* AgPtCu4 in F-43m: HSE06 calculated band gap 0.00 eV
* Ga2AlP2Sb in I-4m2: HLE17 calculated band gap 0.93 eV
* Mo2C in Pnnm: HSE06 calculated band gap 0.00 eV; vs observed: MoC0.5 (alloy, β, hexagonal, P63/mmc): band gap 0 eV (a metal, no gap)
* V4Co4SiGe3 in P-43m, at 4 GPa: r²SCAN calculated band gap 0.85 eV
* In2BP3 in I-4m2, -1.5% biaxial strain in the (001) plane: LDA (remark: doubtful: the gap is so narrow that the bands may be crossed or inverted) calculated band gap 0.11 eV
* Ga6AlAsSb6 in Imm2, +1% uniaxial deformation along [100], cell otherwise fixed: HISS+SOC calculated band gap 1.12 eV
* BN in P-6m2, +1% uniaxial strain along [0001]: HSE06 calculated band gap 5.68 eV; vs observed: unstrained BN (P-6m2): optical gap 6.04 eV (deep-UV cryogenic micro-photoluminescence of the exciton)
* In2Ga5As7 in R3m: PBE0 calculated band gap 1.27 eV
* Sc2O3 in R-3: HSE06 calculated band gap 5.91 eV; vs observed: Sc2O3 (Ia-3): band gap 6.0 eV (approximate)
* HfTiSi2O8 in I-4m2: GLLB-SC calculated band gap 4.70 eV
* NbIrPb in F-43m: HSE06 calculated band gap 1.42 eV
* Rb4TlF5 in I4: PBEsol calculated band gap 4.47 eV
* C4O6 in P2_1/c, at p = 8 GPa: r²SCAN+D3(BJ) calculated band gap 3.97 eV
* Hf3TiC2N2 in P4mm: HSE06 calculated band gap 0.00 eV
* CsVTe2 in C2/c: optPBE-vdW calculated band gap 0.00 eV
* TiTaS in P4/nmm: rVV10 calculated band gap 0.00 eV
* TiNi5 in Cmmm: HSE06 calculated band gap 0.00 eV
* GeSi2C3 in Cm: HSE06 calculated band gap 1.09 eV
* Sc4La3BiO12 in P1: r²SCAN calculated band gap 3.87 eV
* SnPbGe4 in Imm2, shear strain of +6.75% between the [010] and [100] directions: LDA calculated band gap 0.00 eV
* Al8P5Sb3 in Pm, (010)-plane biaxial strain: +2.25%, cell clamped out of plane: HSE06 calculated band gap 1.04 eV
* MgRh5 in R32, at p = 3 GPa: r²SCAN+D3(BJ) calculated band gap 0.00 eV
* TaNiAl in Imma, on the lattice of TaAgAl: HSEsol calculated band gap 0.00 eV
* Pb4CdSTe4 in R-3m, (0001)-plane biaxial strain: +1.6%, cell clamped out of plane: GW (G0W0@r²SCAN) calculated band gap 0.98 eV
* InAlGa2AsSb3 in Pm: HSE06 calculated band gap 0.20 eV
* BiBr3 in C2/m: BEEF-vdW calculated band gap 2.80 eV
* AgTaO3 in C2/m: M06-SX calculated band gap 3.69 eV
* AlPbO3 in P-31m: DD-PBE0+SOC calculated band gap 1.04 eV
* alpha-quartz GeO2 in P3121, +3% biaxial strain in the (0001) plane, other dimensions held: r²SCAN+D3(BJ) calculated band gap 4.14 eV; vs observed: unstrained GeO2 (hexagonal, quartz type, P3121): band gap 6.6 eV
* NaIrTe2 in P6_3/mmc: HSE06 calculated band gap 1.08 eV
* CdHgZn3S5 in R3m: HSE06 calculated band gap 1.86 eV
* 4H-Ge in P6_3/mmc, P63/mmc symmetry prior to optimization: PBEsol calculated band gap 0.00 eV